Calculated properties

antiperovskite CuCo<sub>3</sub>N (111) / r²SCAN / surface energy 1.99 J/m²
ZnPt<sub>5</sub>As (001) (#123) / RPA, on RPBE's structures / H adsorption energy (RPA) -0.41 eV / RPA adsorption energy of CO -1.10 eV / adsorption energy difference (H minus CO) in the random phase approximation 0.69 eV
Mn3O5(OH) (Cm) / r²SCAN / average volume per atom 9.1 A^3/atom
La3BiCu2O8 (P4mm) / r²SCAN / average volume per atom 14.2 A^3/atom
InF3 (R-3c) / evGW0 / calculated bandgap 9.07 eV; vs experimental value: band gap 8.2 eV
Zr<sub>3</sub>AsTe<sub>3</sub> (#11) / r²SCAN+rVV10 / average volume per atom 25.9 A^3/atom
NaCrSi2O6 (C2/c) / HSE / E<sub>f</sub> -2.67 eV per atom
Ir<sub>2</sub>Nb<sub>2</sub>GeSi (#14) / r²SCAN / incompressibility 251 GPa
SnTiO<sub>4</sub> (#113), spin polarisation off / HSE / calculated bandgap 3.68 eV
C15 lanthanum dialuminide / r²SCAN / E<sub>surf</sub> for the lowest-energy termination of the most easily formed face 0.99 J/m² / work function ϕ of the energetically favoured termination of the easiest-to-form crystal face 2.97 eV
LaPdIn4 (Cmcm) / r²SCAN / E<sub>f</sub> -0.64 eV per atom
Sc<sub>6</sub>LuLa<sub>17</sub>O<sub>36</sub> (001) (#1) / r²SCAN / surface energy 1.05 J/m²
InS (I4/mmm), interstitial Na / a hydrogen-like model (on r²SCAN's band mass) (remark: a hydrogen-like estimate) / donor energy level below the bottom of the conduction band 0.00 eV / depth of the defect's deepest level from the nearer band edge 0.00 eV
B<sub>2</sub>AsP (#122) / the study of doping limits (r²SCAN, against HSE06's band edges) / n-type doping limit below the CBM -0.34 eV / p-type doping limit above the VBM -0.95 eV
Al<sub>4</sub>NiMg (#63) / r²SCAN / incompressibility 92 GPa
ScCu<sub>23</sub>Lu<sub>24</sub>O<sub>72</sub> (#2) / r²SCAN+U / theoretical density 8.71 g/cc / decomposition energy (negative if stable) 79 meV/atom
SnCsS<sub>3</sub> (#2), start: r²SCAN / GW (G0W0 from r²SCAN) / calculated bandgap 3.25 eV; vs experimental value: band gap 2.44 eV (triclinic)
In<sub>5</sub>As<sub>3</sub>S<sub>3</sub> (#8) / G0W0 from r²SCAN, before the exciton / calculated E<sub>g</sub> (G0W0, no excitonic correction) 1.57 eV
BiAg<sub>7</sub>K<sub>24</sub>F<sub>48</sub> (#2) / r²SCAN (remark: the magnetic order is undecided) / magnetization M 0.07 μ_B/atom
bcc iron (#229) / r²SCAN / incompressibility 177 GPa; vs experimental value: bulk modulus 168 GPa
Ag2CuAsO4 (P1), Mo on Ag's site / the study of a defect (r²SCAN, along one configuration coordinate) / defect Huang-Rhys factor S 77.5
AuSi<sub>31</sub> (#8) / r²SCANh / E<sub>f</sub> 0.07 eV per atom
Cu<sub>2</sub>LuSi<sub>2</sub> (112) (#139), slab: large / RPBE / RPBE ΔE<sub>ads</sub>(*H) -0.451 eV
Sc<sub>4</sub>Sr<sub>3</sub>O<sub>9</sub> (#146) / HSE / calculated bandgap 5.13 eV